{"compound": "LaRhGe3", "space_group": "I4mm, No. 107", "system": "(100) surface plane, 8.9 Å thick", "method": "optB88-vdW", "electron work function [eV]": 4.0}
{"compound": "WC-type MoP", "system": "(11-20) surface plane, 6.4 Å thick", "method": "r2SCAN+rVV10", "electron work function [eV]": 4.7}
{"compound": "AgBiS2", "space_group": "R-3m", "system": "(11-20) surface, 6.1 Å film", "method": "DFT-LDA", "electron work function [eV]": 4.7}
{"compound": "GeSb2Se4", "system": "Sn substituting for Sb (site 2 of 2) in a sheet, substitution level 1/8", "method": "rev-vdW-DF2", "remark": "doubtful", "electron work function [eV]": 5.7}
{"compound": "TiMoSi2", "space_group": "Pmn21, No. 31", "system": "(100) surface plane, 4.0 Å thick", "method": "GGA-PBE", "electron work function [eV]": 4.4}
{"compound": "IrCo2Ni", "space_group": "Pmmm, No. 47", "system": "(110) surface plane, 8.4 Å thick", "method": "GGA-PBE", "remark": "not the ground state", "electron work function [eV]": 5.2}
{"compound": "LaNiBN", "space_group": "P4/nmm", "system": "(001) surface, 22.4 Å film", "method": "r²SCAN", "electron work function [eV]": 2.1}
{"compound": "FeCo2", "space_group": "I4/mmm, No. 139", "system": "(001) surface plane, 21.3 Å thick", "method": "GGA-PBE", "electron work function [eV]": 4.6}
{"compound": "NaCrSe2", "space_group": "R-3m", "system": "(11-20) surface, 5.7 Å film", "method": "DFT-LDA", "electron work function [eV]": 4.2}
{"compound": "HfRu", "system": "(110) thin film, ≈9 Å thick, Hf → Al substitution at the outermost Hf sites", "method": "GGA-PBEsol", "electron work function [eV]": 4.5}
{"compound": "graphite (C)", "space_group": "P63/mmc", "system": "sheet, 2 layers", "expt.": "C (P63/mmc): work function 4.8 eV (film, 7 layers, Kelvin probe force microscopy in ultra-high vacuum)", "method": "MS2", "remark": "doubtful", "electron work function [eV]": 4.1}
{"compound": "PtPdGeSi", "space_group": "P21/m, No. 11", "system": "(010) surface plane, 5.4 Å thick", "method": "GGA-PBEsol", "electron work function [eV]": 4.7}
{"compound": "Mn2IrGe", "space_group": "F-43m", "system": "(110) surface, 4.1 Å film", "method": "GGA-PBEsol", "electron work function [eV]": 4.4}
{"compound": "Ni2SbAs", "space_group": "P-6m2, No. 187", "system": "(11-20) surface plane, 9.4 Å thick", "method": "DFT-LDA", "electron work function [eV]": 4.9}
{"compound": "BaPd2SbBi", "space_group": "Pmm2", "system": "(010) surface, 7.3 Å film", "method": "GGA-PBE", "electron work function [eV]": 3.7}
{"compound": "hexagonal close-packed La", "system": "(0001) surface plane, 14.9 Å thick", "expt.": "La (α, hexagonal, P63/mmc): work function 3.5 eV", "method": "r²SCAN", "electron work function [eV]": 3.2}
{"compound": "beta-MoB", "space_group": "Cmcm, No. 63", "system": "(001) surface plane, 9.2 Å thick", "method": "r²SCAN", "electron work function [eV]": 4.3}
{"compound": "WTe2", "system": "Ta substituting for W in a sheet, 8.33% Ta", "method": "GGA-PBEsol", "electron work function [eV]": 4.9}
{"compound": "LaCo2Ge2", "space_group": "I4/mmm, No. 139", "system": "(100) surface plane, 6.0 Å thick", "method": "DFT-LDA", "electron work function [eV]": 3.9}
{"compound": "Ge2SSe", "system": "neutral S on the Ge site (next to 1 S and 2 Se) in a sheet, cell size N_atoms = 32", "method": "GGA-PBE", "remark": "doubtful: the k-mesh, or the interpolation on it, may be too coarse", "electron work function [eV]": 4.2}
{"compound": "PdSi", "space_group": "P213, No. 198", "system": "(001) surface plane, 9.8 Å thick", "method": "r²SCAN", "electron work function [eV]": 4.6}
{"compound": "Fe3Co", "system": "(010) film, about 8 Å thick ({110} on the underlying cubic axes), with Pd for the outermost Co", "method": "DFT-LDA", "electron work function [eV]": 5.0}
{"compound": "WMoN2", "space_group": "P63/mmc, No. 194", "system": "(11-20) surface plane, 4.2 Å thick", "method": "DFT-LDA", "electron work function [eV]": 4.4}
{"compound": "LaFeSi", "system": "(100) film, about 8 Å thick (on the ordered crystal's own axes), with Ce for the outermost La", "method": "GGA-PBEsol", "electron work function [eV]": 3.6}
{"compound": "CuO", "space_group": "P42/mmc, No. 131", "system": "(101) surface plane, 10.1 Å thick", "expt.": "CuO (tenorite, C2/c): work function 5.3 eV", "method": "PBE+D3(BJ)", "electron work function [eV]": 5.4}
{"compound": "LaNiBP", "space_group": "P4/nmm", "system": "(100) surface, 6.0 Å film", "method": "r²SCAN", "electron work function [eV]": 3.4}
{"compound": "rock salt HfN", "space_group": "Fm-3m, No. 225", "system": "(001) surface plane, 13.6 Å thick", "expt.": "HfN (Fm-3m): work function 3.7 eV", "method": "GGA-PBE", "electron work function [eV]": 2.2}
{"compound": "rutile VO2", "system": "(100) surface plane, 6.9 Å thick", "expt.": "VO2 (P21/c): work function 4.81 eV", "method": "PBE+U", "remark": "doubtful", "electron work function [eV]": 5.5}
{"compound": "HfSeTe", "system": "neutral Te vacancy in a sheet, under +4.8% of biaxial strain in its plane, 36-atom cell", "method": "GGA-PBE", "electron work function [eV]": 4.6}
{"compound": "InGa2Al3Te6", "system": "Cd substituting for Ga in a sheet, substitution level 1/6", "method": "GGA-PBE", "remark": "doubtful", "electron work function [eV]": 4.9}
{"compound": "PtAl2", "system": "(110) thin film, ≈8 Å thick, Al → Ga substitution at the outermost Al sites", "method": "GGA-PBEsol", "electron work function [eV]": 4.6}
{"compound": "BAs", "system": "Ge substituting for As in a sheet, substitution level 1/16", "method": "GGA-PBE", "electron work function [eV]": 5.0}